| Formula | Symmetry | System | Functional | Remark | Result | experiment |
|---|---|---|---|---|---|---|
| Cu2ZnI2Cl2 | Cmm2 | - | GFN1-xTB (tight binding) | - | harmonic mean of the directional hole effective masses 1.135 m_e; Hill shear modulus 12.14 GPa; E_VRH 32.27 GPa; largest normal-mode wavenumber at the simulation cell's Brillouin-zone center 232.8 cm-1; E_mix (ref. Cu2ZnI4 and Cu2ZnCl4, both P-42m) -21.06 meV per atom; polycrystalline Poisson's ratio ν (Hill average) 0.329 | - |
| SiO2 | C2 | -0.75% [100] uniaxial strain | PBE0 | - | computed smallest direct gap 8.343 eV | unstrained SiO2 (P42/mnm): optical gap = 8.75 eV (single crystal, 290 K, optical absorption threshold) |
| YAlF6 | Fm-3m | +3% biaxial strain parallel to (001) | LDA (VWN) | - | computed E_gap 6.8 eV | - |
| CaV2O6 | C2/m | +1% uniaxial strain along [001] | MACE-MPA-0 (machine-learned potential) | doubtful: it relaxed to a cell whose proportions differ from the given one's by over 8% | energy relative to the unstrained structure 0.221 meV per atom; σ (uniaxial, tension positive) 0.441 GPa | - |
| BaMgCu | P-6m2 | - | revTPSS | - | electronic DOS in a window of about ±0.2 eV centered on the Fermi energy 0.670 states/eV per atom; average v_F 4.940 10⁵ m/s | - |
| MoB2 | P63/mmc | on the lattice of CrB2 | LDA | - | electronic DOS in a window of about ±0.4 eV centered on the Fermi energy 0.202 states/eV per atom | - |
| La2RhC | Immm | - | PBEsol | without LO-TO splitting | highest-frequency Γ mode without LO–TO splitting 735 cm-1 | - |
| V3S2Se3Te | Cm | - | HSE06+D3(BJ) | - | computed E_gap 0.4 eV | - |
| Hf2WSi6 | C222 | - | PBEsol | - | cell volume per atom 15 Å³ per atom | - |
| InAl3P2As2 | Pmm2 | - | PBEsol | - | cell volume per atom 23 Å³ per atom | - |
| Hf2MoTiN2 | Amm2 | - | PBEsol | without LO-TO splitting | highest-frequency Γ mode without LO–TO splitting 624 cm-1 | - |
| YCo2Ag | P4/mmm | on the lattice of ScCo2Ag | PBEsol | - | magnetic moment per atom 0.4 Bohr magnetons per atom | - |
| Pd3Ni3GeSi2 | P-6 | - | BEEF-vdW | - | cell volume per atom 13 Å³ per atom | - |
| In4GaSb5 | I-4 | - | PBEsol | - | ΔH_f -0.1 eV/atom | - |
| LuScB4 | Pmmm | - | r2SCAN+SOC | - | electronic DOS in a window of about ±0.4 eV centered on the Fermi energy 0.267 states/eV per atom; E_mix (ref. ScB2 and LuB2, both P6/mmm) 7.518 meV per atom | - |
| La3YS8 | P1 | - | vdW-DF-C09 | doubtful: it includes the strain energy of another functional's geometry | ΔH_f -2.1 eV/atom | - |
| Tl2NaInF6 | I4/m | - | LDA | - | harmonic mean of the directional hole effective masses 2.161 m_e | - |
| Al2TeS4 | C2/m | - | rVV10 | - | ΔH_f -0.9 eV/atom | - |
| BiNbO4 | Cmc2_1 | - | HSE06 | - | lowest optical phonon frequency at Γ (imaginary shown as negative) -111.3 cm-1 | - |
| Mg3Pt4Zn | I4/mmm | - | LDA | - | computed E_gap 0.0 eV | - |
| SrCaBi4O8 | Cm | +1.2% biaxial strain parallel to (100) | r2SCAN+D3(BJ) | without LO-TO splitting | highest-frequency Γ mode without LO–TO splitting 686 cm-1 | - |
| Zn3PCl3 | Pm | - | r2SCAN | - | ΔH_f -1.0 eV/atom | - |
| TiAuSi2 | P4/mmm | keeping the TiAuAl2 lattice | PBEsol | - | electronic DOS in a window of about ±0.2 eV centered on the Fermi energy 0.579 states/eV per atom; average v_F 4.389 10⁵ m/s; direction-averaged ω_p 5.201 eV; intraband plasma energy for polarisation parallel to the basal plane 4.872 eV; intraband plasma energy for polarisation parallel to the c axis 5.804 eV; ρ × λ (directional average) 11.04 10⁻¹⁶ Ω m² | - |
| Mg3ZnSTe3 | R3m | - | AM05 | doubtful: it includes the strain energy of another functional's geometry | ΔH_f -0.8 eV/atom | - |
| hcp Ir | P63/mmc | - | WC | - | electronic DOS in a window of about ±0.2 eV centered on the Fermi energy 1.181 states/eV per atom | - |
| IrCu8 | I4/mmm | -0.75% [110] uniaxial strain | r2SCAN | - | average transverse strain 0.329 % | - |
| Ti2GaGe3 | Amm2 | - | PBEsol | - | computed E_gap 0.0 eV | - |
| HfZr3Zn2N2 | Cm | - | PBEsol | - | electronic DOS in a window of about ±0.4 eV centered on the Fermi energy 0.473 states/eV per atom; Hill shear modulus 52.72 GPa; E_VRH 140.0 GPa; largest normal-mode wavenumber at the simulation cell's Brillouin-zone center 549.4 cm-1; E_mix (ref. Hf2ZnN and Zr2ZnN, both R-3m) -3.183 meV per atom; polycrystalline Poisson's ratio ν (Hill average) 0.328 | - |
| KScSe2 | R-3m | - | LDA | - | computed E_gap 1.3 eV | - |
| Heusler ZrRu2Sn | - | -0.5% biaxial strain parallel to (001) | r2SCAN | - | electronic DOS in a window of about ±0.2 eV centered on the Fermi energy 0.084 states/eV per atom; energy relative to the unstrained structure 1.032 meV per atom; avg. in-plane stress (+ = tension) -2.010 GPa | - |
| Cd4HgS3Te2 | R3m | - | HSE06 | - | ΔH_f -0.6 eV/atom | - |
| ZrGa2 | P6/mmm | - | LDA | doubtful | average v_F 4.800 10⁵ m/s | - |